DFT results

1. K<sub>2</sub>TaNbO<sub>6</sub> in Fm-3m, No. 225: r²SCAN relative total energy (Cm phase taken as zero) 3.75 meV atom⁻¹
2. Sr<sub>2</sub>HfZrF<sub>12</sub> in C222, No. 21: r²SCAN hole effective mass m<sub>h</sub>* harmonically averaged over directions 3.234 m_0
3. MnBBiO in Pmc21: r²SCAN DOS near E<sub>F</sub> (about ±0.4 eV) 0.293 states/eV per atom, largest local magnetic moment (spin contribution) 3.871 μ_B
4. 3R-MoSe<sub>2</sub>, +1% uniaxial strain along [0001]: LDA hole effective mass m<sub>h</sub>* harmonically averaged over directions 1.054 m_0 [experiment: MoSe2 (P63/mmc): hole mass 0.6 m_e (monolayer, 80 K, micro-ARPES)]
5. Ti<sub>3</sub>NbFe in C2/m, No. 12: OFR2 DOS near E<sub>F</sub> (about ±0.2 eV) 1.031 states/eV per atom
6. GaSb2Se in C2/m, started as C2/m: PBEsol unit-cell parameter a 16.65 Å, lattice parameter b 4.002 Å, c-axis length 7.242 Å, mass per unit volume 5.404 g cm⁻³, mean nearest-neighbour (NN) spacing 2.621 Å, angle β between the conventional lattice vectors a and c 92.79 deg
7. GaB<sub>3</sub>N<sub>2</sub>P<sub>2</sub>, ultrathin sheet, +2% uniaxial strain in its plane, at right angles to a shortest lattice vector, other dimensions held: PBEsol (remark: doubtful) E<sub>vac</sub> − E<sub>CBM</sub> 3.65 eV
8. FeAg<sub>3</sub>F<sub>7</sub> in Cmmm, No. 65, +5.4% shear strain between [100] and [001]: AM05 DOS near E<sub>F</sub> (about ±0.4 eV) 0.553 states/eV per atom, spin polarization near the Fermi level 31.92 %, largest local magnetic moment (spin contribution) 3.996 μ_B
9. NbMoAuAl<sub>5</sub> in Pmm2, No. 25: WC DOS near E<sub>F</sub> (about ±0.2 eV) 0.343 states/eV per atom
10. HfNbS<sub>4</sub> in P-3m1, No. 164, +1.6% uniaxial strain along [1-100]: LDA DOS near E<sub>F</sub> (about ±0.4 eV) 0.375 states/eV per atom
11. C<sub>6</sub>H<sub>8</sub>Cl<sub>2</sub>N<sub>2</sub>Ni in P2/c, No. 13, at 4.5 GPa: rVV10 atomic volume 9.3 Å³/atom
12. ScB<sub>6</sub>As<sub>7</sub> in R3, No. 146: PBEsol single-crystal elastic constant C13 73.68 GPa, single-crystal elastic constant C33 245.5 GPa, single-crystal elastic constant C44 42.37 GPa, ν<sub>VRH</sub> 0.315, longitudinal wave velocity of the polycrystalline aggregate 5.940 km s⁻¹, S-wave velocity of the polycrystalline material 3.086 km s⁻¹
13. Cu<sub>2</sub>GaBSe<sub>4</sub> in Ama2, No. 40: PET-OMat-S (machine-learned potential) formation energy -0.24 eV atom⁻¹
14. MgZnO<sub>2</sub> in Pmmn, No. 59: r²SCAN formation energy -2.30 eV atom⁻¹
15. C in C2/m: DSH computed minimum direct band gap 6.326 eV [experiment: C (diamond, Fd-3m): smallest direct gap 7.3 eV]
16. tetragonal CsAuBr3 perovskite, biaxial ε_∥ = -2.4%, (001) plane: LDA CBM effective mass 0.12 m_0